Simulation summary

| Formula | Space group | Theory | Volume [Å³ per atom] | measured |
|---|---|---|---|---|
| TiAl₂ | Cmmm | EAM (force field) | 17 | volume 16.09 Å³/atom (diffraction) |
| ZrTi5N6 | C2/m | PET-OMat-S (machine-learned potential) | 10 | - |
| ZrGeSi | Fdd2 | PET-OMat-S (machine-learned potential) | 18 | - |
| Pt₆NiPdSi₈ | Pm | DFT-PBEsol | 15 | - |
| CdNi₂O₄ | I4₁/amd | DFT-PBE | 11 | - |
| Ta₂NbWO₈ | P1̄ | PET-OMAD-S (machine-learned potential) | 12 | - |
| 4H-Ag | P63/mmc | MACE-MPA-0 (machine-learned potential) | 18 | volume 18.04 Å³/atom (diffraction) |
| IrSn2 | Fm-3m | PET-OMAD-S (machine-learned potential) | 21 | volume 21.22 Å³/atom (diffraction) |
| KNaAu₄ | P6₃mc | DFT-PBE | 22 | - |
| Ba2TiSnO6 | Fm-3m | MACE-MPA-0 (machine-learned potential) | 14 | - |
| CaB2C2 | I4/mcm | DFT-PBE | 11 | - |
| ZrTi4N5 | I4/m | DFT-PBEsol | 10 | - |